{"formula": "tetragonal Se3 Si1 Y4", "sg": "No. 139", "case": "neutral selenium vacancy defect (site 2 of 2), 32 atoms per supercell", "xc": "LDA", "density of states within about 0.4 eV of the Fermi level [states/eV per atom]": 0.378}
{"formula": "ScHf3Zn8", "sg": "P3m1", "case": "neutral Sc-on-Hf antisite (next to 3 Hf, 1 Sc and 12 Zn), 36-atom cell, from the pure elements", "xc": "HSE06", "remark": "doubtful: it includes the strain energy of another functional's geometry", "defect formation energy [eV]": -0.40}
{"formula": "tetragonal Ba1 Fe2 Si2 (101)", "sg": "No. 139", "case": "thickness t = 15.2 Å", "xc": "PBEsol", "surface energy [J/m²]": 1.39}
{"formula": "tetragonal Fe5 Pt4", "sg": "No. 139", "xc": "EAM (force field)", "elastic constant C44 [GPa]": 85.92, "Poisson's ratio (Hill average)": 0.383, "longitudinal speed of sound in a polycrystal [km/s]": 4.048, "transverse speed of sound in a polycrystal [km/s]": 1.761, "elastic Debye temperature [K]": 254.8}
{"formula": "avogadrite (KBF4)", "sg": "No. 62", "case": "(100)-oriented surface, thickness t = 13.0 Å", "xc": "PBEsol", "surface energy [J/m²]": 0.20}
{"formula": "orthorhombic Fe1 O4 P1", "sg": "No. 20", "case": "cobalt-on-iron substitution, site fraction 1/4", "xc": "r2SCAN", "remark": "not the ground state", "net spin moment of the cell [μB]": 19, "largest spin moment on one atom [μB]": 3.930}
{"formula": "tetragonal Pd1 Pt8 (110)", "sg": "No. 139", "case": "thickness t = 5.9 Å", "xc": "EAM (force field)", "surface energy [J/m²]": 2.31}
{"formula": "beta-MoB2", "sg": "R-3m", "case": "Zn substituting for Mo, 1 in 8", "xc": "r2SCAN+SOC", "substitution energy [eV]": 2.83}
{"formula": "orthorhombic Ag1 Au5 Pd2", "sg": "No. 55", "case": "cadmium-on-silver substitution, site fraction 1/4", "xc": "PBEsol", "substitution energy [eV]": -0.76}
{"formula": "CaF2", "sg": "Fm-3m", "case": "(311) surface, 6.5 Å film", "expt.": "bulk CaF2 (Fm-3m): band gap = 12.0 eV", "xc": "HSE06", "calculated band gap [eV]": 8.09}
{"formula": "tetragonal Al2 Si1 Te1", "sg": "No. 122", "case": "gallium-on-aluminum substitution, site fraction 1/16", "xc": "LDA", "calculated widest gap near the Fermi level [eV]": 0.994, "calculated gap between filled and empty levels [eV]": 0.994}
{"formula": "tetragonal Ca1 Nb2 Ru3", "sg": "No. 123", "case": "iridium-on-ruthenium substitution (14-fold site), site fraction 1/12", "xc": "PBEsol", "density of states within about 0.4 eV of the Fermi level [states/eV per atom]": 0.785}
{"formula": "trigonal ordered CdSe0.75Te0.25", "sg": "No. 156", "xc": "HSE06", "calculated widest gap near the Fermi level [eV]": 0.823, "calculated gap between filled and empty levels [eV]": 0.823}
{"formula": "corundum-type V2O3", "sg": "No. 167", "case": "zirconium-on-vanadium substitution, site fraction 1/16", "xc": "r2SCAN+rVV10", "substitution energy [eV]": -2.06}
{"formula": "orthorhombic Ge2 Zn2 Zr1 (001)", "sg": "No. 63", "case": "thickness t = 5.7 Å", "xc": "r2SCAN", "mean distance to the nearest neighbour [Å]": 2.641, "distance between the film's outermost nuclei [Å]": 4.247, "shortest distance between two atoms [Å]": 2.549}
{"formula": "cubic Co1 V3", "sg": "No. 223", "case": "arsenic-on-cobalt substitution, site fraction 1/8", "xc": "optB88-vdW", "remark": "doubtful: it includes the strain energy of another functional's geometry", "substitution energy [eV]": -0.38}
{"formula": "trigonal Se3 Te1 Ti1 Zr1", "sg": "No. 156", "case": "gallium-on-titanium substitution, site fraction 1/4", "xc": "rVV10", "density of states within about 0.4 eV of the Fermi level [states/eV per atom]": 0.300}
{"formula": "Ti6Ru5Ir", "sg": "Immm", "case": "(001) surface, 6.5 Å film", "xc": "HSE06", "density of states within about 0.2 eV of the Fermi level [states/eV per atom]": 0.529}
{"formula": "tetragonal Cu1 In2 Mn1 S4", "sg": "No. 121", "case": "thallium-on-indium substitution, site fraction 1/8", "xc": "vdW-DF2", "remark": "doubtful: it includes the strain energy of another functional's geometry", "substitution energy [eV]": -0.13}
{"formula": "tetragonal S5 Sn1 Sr4", "sg": "No. 87", "xc": "LDA", "volume [Å³ per atom]": 25.4}
{"formula": "tetragonal Be1 Mg1 O4 Zn2 (100)", "sg": "No. 121", "case": "thickness t = 4.4 Å", "xc": "r2SCAN", "electron affinity [eV]": 4.96}
{"formula": "orthorhombic ordered Ta0.25Nb0.75O2 (001)", "sg": "No. 71", "case": "thickness t = 7.0 Å", "xc": "PBEsol", "surface energy [J/m²]": 1.07}
{"formula": "orthorhombic Co1 Si1 Zr2", "sg": "No. 26", "xc": "PBEsol", "density of states within about 0.2 eV of the Fermi level [states/eV per atom]": 1.017, "shear modulus (Hill average) [GPa]": 57.10, "Young's modulus (Hill average) [GPa]": 152.2, "Poisson's ratio (Hill average)": 0.332, "longitudinal speed of sound in a polycrystal [km/s]": 5.841, "transverse speed of sound in a polycrystal [km/s]": 2.927}
{"formula": "LaPdGeP", "sg": "P4/nmm", "case": "(100) surface, 6.2 Å film", "xc": "r2SCAN+SOC", "remark": "doubtful: it includes the strain energy of another functional's geometry", "surface energy [J/m²]": 1.26}
{"formula": "rhombohedral Bi3 Se4", "sg": "No. 166", "case": "sulfur-on-selenium substitution (6-fold site), site fraction 1/16", "xc": "GAM", "remark": "doubtful: it includes the strain energy of another functional's geometry", "substitution energy [eV]": 0.10}
{"formula": "tetragonal La1 Mg2 Zn2 (100)", "sg": "No. 139", "case": "thickness t = 4.3 Å", "xc": "r2SCAN", "mean distance to the nearest neighbour [Å]": 2.718, "distance between the film's outermost nuclei [Å]": 2.220, "shortest distance between two atoms [Å]": 2.499}
{"formula": "hexagonal C1 S1 Sc1 Y1", "sg": "No. 186", "xc": "HSE06", "calculated band gap [eV]": 0.59}
{"formula": "hexagonal Al3 Ir1", "sg": "No. 194", "case": "antimony-on-iridium substitution, 25% Sb-doped", "xc": "PBEsol", "density of states within about 0.4 eV of the Fermi level [states/eV per atom]": 0.270}
{"formula": "orthorhombic F2 O1 Pt1", "sg": "No. 29", "case": "atomically thin sheet, 1L", "xc": "rVV10", "mean electron mass [electron masses]": 2.91}
{"formula": "orthorhombic P1 Sc3 (010)", "sg": "No. 62", "case": "thickness t = 8.3 Å", "xc": "LDA", "work function [eV]": 3.23}
{"formula": "orthorhombic Ga1 S8 Ti2 V2", "sg": "No. 44", "xc": "PBEsol", "lattice constant a [Å]": 6.755, "lattice constant b [Å]": 6.911, "lattice constant c [Å]": 9.699}
{"formula": "tetragonal Au4 In1 (100)", "sg": "No. 87", "case": "thickness t = 6.6 Å", "xc": "HSE06", "calculated band gap [eV]": 0.00}